Experiment gives Ba3P3O10Cl (Pca21) a volume of 16.64 Å³/atom (293 K, diffraction). We ran AM05 on Ba3P3O10Cl (Pca21) and found that its average volume per atom is 16.8 Å³ per atom.

As measured, KPb2Cl5 (P21/c) has a band gap of 4.79 eV (monoclinic). We ran PBE0 on KPb2Cl5 (potassium lead chloride) (P21/c) (r2SCAN+rVV10 optimized structure) (remark: it relaxed far from the starting structure) and found that its calculated minimum direct energy gap is 5.43 eV.

In experiments on NaInSe2 (R-3m), a = 3.972, c = 20.89 Å (CsCl2I type). When NaInSe2 (R-3m) is calculated with LAK, the unit-cell edge length a is 4.049 Å and the c is 20.852 Å.

As measured, SmFeO3 (Pnma) has an optical gap of 2.06 eV. We ran LC-ωPBE on orthorhombic perovskite samarium orthoferrite (geometry: r2SCAN+U) (remark: 4f levels left out) and found that its calculated band gap is 8.88 eV.

When Cu4O3 (I41/amd) is calculated with r2SCAN, the E_f is -0.65 eV/atom.

When LaNiC2 (Amm2) is measured, the Debye temperature is 445 K (orthorhombic Amm2, calorimetric, low-temperature specific heat). We ran HSEsol on LaNiC2 (lanthanum nickel carbide) (Amm2) and found that its Debye temperature TD is 511 K.

When Sb2Se3 (Pnma) is measured, the formation enthalpy is -127.9 kJ/mol (powder, 298.15 K, direct-synthesis block calorimetry). We ran MACE-MPA-0 (a learned potential that was trained on PBE), at its own relaxed structure and not DFT's on orthorhombic antimony(III) selenide and found that its E_f is -0.27 eV/atom.

Measurements on BaCrO4 (Pnma) find a volume of 15.38 Å³/atom (diffraction). When BaCrO4 (Pnma) is calculated with MS2, the average volume per atom is 15.4 Å³ per atom.

Experimentally, PbTiO3 (P4mm) has a formation enthalpy of -1191 kJ/mol (single crystal, 298 K, Knudsen effusion mass spectrometry with DSC heat capacities). We ran r²SCAN0 on tetragonal PbTiO3 (P4mm) and found that its E_f is -2.56 eV/atom.

Experiment gives MnF2 (P42/mnm) a shear modulus of 30.8 GPa (rutile, 298 K, Hill average from single-crystal elastic constants, ultrasonic pulse), a Poisson's ratio of 0.343 (rutile, 298 K, Hill average from single-crystal elastic constants, resonance), a C11 of 102.4 GPa (rutile, single crystal, 300 K, ultrasonic velocity), a C12 of 82 GPa (single crystal, 200 K, ultrasonic velocity) and a C13 of 70.9 GPa (rutile, single crystal, ultrasonic light diffraction). When rutile-type manganese difluoride is calculated with OFR2, the isotropic shear modulus is 26.0 GPa, the polycrystalline Young's modulus E is 71.7 GPa, the Poisson's ratio (polycrystalline average) is 0.376, the C11 is 106 GPa, the C12 is 90.1 GPa and the C13 is 81.5 GPa.

Experimentally, SrO2 (I4/mmm) has a volume of 13.76 Å³/atom (diffraction). We ran r²SCAN+D3 on SrO2 (strontium peroxide) (I4/mmm) and found that its average volume per atom is 13.8 Å³ per atom.

When Tl (P63/mmc) is measured, the volume is 28.57 Å³/atom (297 K, diffraction). We ran optB86b-vdW on hcp thallium metal and found that its average volume per atom is 29.7 Å³ per atom.